VSb2O5 (C2/c): theory against experiment

Density
- calculated, PBE: 4.52 g/cm³
- measured: 5.12 g/cm³ (stibivanite)
- measured: 5.26 g/cm³ (stibivanite-2M, calculated from X-ray cell)

Volume
- calculated, PBE: 17.2 Å³/atom
- measured: 14.76 Å³/atom (diffraction)